According to r2SCAN+rVV10, CsPd4Zn2As2 in P4/mmm has a bulk modulus B of 61 GPa.

According to DFT-r2SCAN, the (0001) surface of HfTa2C2 in P-3m1 (remark: perhaps lowered by a distortion) has a γ_surf of 2.48 J m-2.

At the DFT-r2SCAN level, interstitial Na in Na2Ga2ThSi3O12 in I41/acd shows a binding energy for single-Na insertion of -2.95 eV, an intercalation voltage for one added Na atom of -2.95 V, an effective volume of one added sodium atom of 17.7 Å³, a change in total magnetic moment of the cell on adding one Na atom of 0.89 μ_B and an onset potential for sodium insertion of -2.95 V.

At the r2SCAN+rVV10 level, the (100) surface of RbW3O7F5 in C2/m shows an ionisation energy I at the semilocal level of 8.99 eV and a semi-local DFT electron affinity (EA) of 6.52 eV.

According to r2SCAN+rVV10, In4Ga8O15(AsO4)2 in P321 has an elastic shear modulus of 62 GPa and a Young's modulus of 162 GPa.

At the DFT-HSE06 level, InAl4N5 in Pna2_1 shows a calculated band gap of 4.22 eV. As measured, Al0.8In0.2N (alloy, P63mc) has a band gap of 4.24 eV (film, along c, 300 K, spectroscopic ellipsometry).

According to r2SCANh, Cu16ZnGa6ZrB8S32 in C2 has a magnetic moment of 0.00 Bohr magnetons per atom.

At the r2SCAN+rVV10 level, YBi3O9 in P-31m shows a mean atomic volume of 14.7 Å³/atom.

At the DFT-r2SCAN level, the (0001) surface of CuBe3 in R3m shows a ΔE_ads of undissociated H2O at the r²SCAN level of -0.66 eV.

At the DFT-r2SCAN level, the (100) surface of Ti3Ni20B6 in Fm-3m (no spin) shows a γ_surf of 2.73 J m-2.

According to DFT-r2SCAN, V_{Bi}^{0} in Y5AgAlBi in Fmmm has a net moment change per monovacancy (ΔM_vac) of 0.00 μ_B.

At the DFT-r2SCAN level, orthorhombic perovskite neodymium cobaltite shows an elastic shear modulus of 101 GPa and a Young's modulus of 259 GPa.